crystal  space group  theory  result  experiment
UBrF2  Cmcm  r²SCAN+U shifted to the HSE06 gap  long-wavelength limit of the optical refractive index n$_{∞}$ 1.85; ion-clamped dielectric constant 3.44; refractive index at 589 nm 1.90; Δn (long-wavelength limit) 0.171; optical birefringence at 589 nm 0.193; Abbe's number 25  -
Fr2CuI4  P21/m  r²SCAN+rVV10  d$_{NN}$(Cu–I) 2.56 angstrom; d$_{NN}$(Fr–I) 3.80 angstrom  -
Li$_{2}$PdO$_{2}$  Immm, #71  HSE06  calculated energy band gap 3.20 eV  -
La2GeBr2  R-3m  r²SCAN+rVV10 shifted to the HSE06 gap  long-wavelength limit of the optical refractive index n$_{∞}$ 3.27; ion-clamped dielectric constant 10.7; refractive index at 589 nm 2.70; Δn (long-wavelength limit) 0.782; optical birefringence at 589 nm 0.927; energy at which direct absorption first reaches 1 per micrometre 0.86 eV  -
MgTi$_{2}$Pt$_{2}$CuZn$_{2}$  P-4m2, #115  r2SCAN  volume per atom 14.7 Å³ per atom  -
Ni$_{6}$As  P4/mmm, #123  r2SCAN  density of states at the Fermi level 1.24 per eV per atom  -
La$_{2}$Pt$_{6}$Ge  C2/m, #12  r2SCAN  elastic shear modulus 48.3 GPa; tensile modulus 132 GPa; transverse contraction ratio 0.36; calculated density 14.7 g/cm^3; bulk modulus of elasticity 157 GPa; elastic anisotropy index Aᵁ 0.50  -
La$_{3}$SbSe$_{2}$  P-3m1, #164  r²SCAN+rVV10  11 component of the elastic stiffness tensor in Voigt notation 115 GPa; 12 component of the elastic stiffness tensor in Voigt notation 37.0 GPa; 13 component of the elastic stiffness tensor in Voigt notation 54.3 GPa; 33 component of the elastic stiffness tensor in Voigt notation 95.8 GPa; 44 component of the elastic stiffness tensor in Voigt notation 57.7 GPa; 14 component of the elastic stiffness tensor in Voigt notation 25.5 GPa  -
yttrium manganate  P6$_{3}$cm, #185  r²SCAN+U  volume per atom 12.4 Å³ per atom  volume 12.41 Å³/atom (293 K, diffraction)
La$_{2}$Rh$_{4}$CuP$_{3}$  P-4m2, #115  r2SCAN  lanthanum electric field gradient (V$_{zz}$) 1.42 ×10²¹ V/m²; asymmetry parameter of the electric field gradient at La 0.95; absolute value of eQV_zz/h at the lanthanum nucleus 7.07 MHz; highest NQR transition frequency for La 1.37 MHz; copper electric field gradient (V$_{zz}$) 0.69 ×10²¹ V/m²; asymmetry parameter of the electric field gradient at Cu 0.00  -
CsK2AgBr4  Cmcm  r²SCAN+rVV10  occupation n_5p per Cs atom 6.0; normalized first moment of the occupied Cs 5p projected density of states about the VBM -7.01 eV; occupation n_3p per K atom 6.0; normalized first moment of the occupied K 3p projected density of states about the VBM -11.93 eV; occupation n_4d per Ag atom 9.9; normalized first moment of the occupied Ag 4d projected density of states about the VBM -1.92 eV  -
La$_{2}$Y$_{3}$S$_{4}$  C2/m, #12  r2SCAN  ΔH$_{f}$ -2.04 eV per atom  -
FeCo$_{3}$B$_{4}$  Pm, #6  r2SCAN  mean Bader effective charge Q$_{B}$ of Fe 0.52 e; mean Bader effective charge Q$_{B}$ of Co 0.24 e; mean Bader effective charge Q$_{B}$ of B -0.31 e  -
Ca$_{2}$AgGe  P4/mmm, #123  r2SCAN  ρλ product along the least favorable axis 63.8 ×10⁻¹⁶ Ω m²  -
cubic Cr$_{3}$B$_{7}$O$_{13}$I boracite  -  r²SCAN+U  absolute value of eQV_zz/h at the iodine nucleus 13.3 MHz; highest NQR transition frequency for I 3.99 MHz  -
Ca$_{2}$Pt$_{4}$AgSn$_{3}$  P-4m2, #115  r2SCAN  volume per atom 21.5 Å³ per atom  -
YFeAl4  P21/m  r2SCAN  maximum spin moment within an atomic sphere 1.86 Bohr magnetons  -
V$_{4}$SiC$_{2}$S  P-6m2, #187  r2SCAN  vanadium 3d density of states at the Fermi energy per eV per vanadium atom 0.95; silicon 3p density of states at the Fermi energy per eV per silicon atom 0.23; carbon 2p density of states at the Fermi energy per eV per carbon atom 0.068; sulfur 3p density of states at the Fermi energy per eV per sulfur atom 0.12  -
Mg$_{3}$Pd$_{2}$Al  Fd-3m, #227  r2SCAN  colour parameter L* 85; a* (CIELAB colour) 0.00; CIE b* 2; CIELAB chroma 2  -
Ni$_{5}$Pd$_{4}$  I4/mmm, #139  r2SCAN  ħω_p 6.20 eV; RMS Fermi velocity 3.99 ×10⁵ m/s; ρλ 7.27 ×10⁻¹⁶ Ω m²; plasma frequency along the direction where it is lowest 6.19 eV; ω$_{p}$,max 6.20 eV; ρλ product along the best axis 6.71 ×10⁻¹⁶ Ω m²  -
ordered Cd$_{0.5}$Zn$_{0.5}$SiP$_{2}$  I-4, #82  r2SCAN  occupation n_4d per Cd atom 10; normalized first moment of the occupied Cd 4d projected density of states about the VBM -8.21 eV; occupation n_3d per Zn atom 10; normalized first moment of the occupied Zn 3d projected density of states about the VBM -6.69 eV; occupation n_3p per Si atom 2.4; occupation n_3p per P atom 4.1  -
CePt3Be2  P6/mmm  r2SCAN  N(E$_{F}$) with SOC 0.44 per eV per atom  -
BaEr$_{2}$ZnO$_{5}$  Pnma, #62  r²SCAN shifted to the HSE06 gap  long-wavelength limit of the optical refractive index n$_{∞}$ 1.98; ion-clamped dielectric constant 3.92; refractive index at 589 nm 2.01; Δn (long-wavelength limit) 0.015; optical birefringence at 589 nm 0.016; Abbe's number 44  -
Nb2Mn5AlB2  P4/mbm  r2SCAN  occupation n_2p per B atom 2.7; occupied B 2p band center relative to the Fermi level -4.00 eV  -